First-principles data

According to r2SCAN, wurtzite cadmium sulphide has a volume per atom of 25.5 Å^3/atom. In experiments on it, the volume is 25.12 Å³/atom (diffraction).

At the PBE level, BTaSi2 (#160) (at 8 GPa) shows a volume per atom of 13.2 Å^3/atom.

According to PBEsol, Rh3Ru7 (#187) has a volume per atom of 13.4 Å^3/atom.

At the PBE level, Li8HfO6 (R-3) (+1% biaxial strain in the (0001) plane) shows a volume per atom of 9.1 Å^3/atom.

At the MACE-MPA-0 (machine-learned potential) level, monoclinic copper(II) fluoride (-1.5% uniaxial strain along [001]) (remark: not the ground state) shows a volume per atom of 12.3 Å^3/atom. As measured, unstrained CuF2 (P21/c) has a volume of 11.57 Å³/atom (diffraction).

At the PET-OMAD-S (machine-learned potential) level, Ga5P4As (#160) shows a volume per atom of 20.6 Å^3/atom.

According to MACE-MPA-0 (machine-learned potential), cobalt monosilicide (#194) (started as wurtzite) has a volume per atom of 14.9 Å^3/atom.

At the PBEsol level, Al2Ba3Si2 (#71) (-1% biaxial strain in the (001) plane) shows a volume per atom of 30.0 Å^3/atom. In the lab, unstrained Al2Ba3Si2 (Immm) shows a volume of 29.86 Å³/atom (diffraction).

At the PBE+D3(BJ) level, ZrTi2SnS8 (C2/m) (-1.5% uniaxial strain along [100]) shows a volume per atom of 20.0 Å^3/atom.

According to PBE, AlAg (#156) has a volume per atom of 17.0 Å^3/atom. When AlAg (R-3m) is measured, the volume is 17.18 Å³/atom (diffraction).

According to MACE-MPA-0 (machine-learned potential), SnAg2Au3 (#12) (+1.2% biaxial strain in the (001) plane) has a volume per atom of 19.4 Å^3/atom.

At the r2SCAN level, W3Mo3Co7 (R3m) (remark: doubtful) shows a volume per atom of 12.8 Å^3/atom.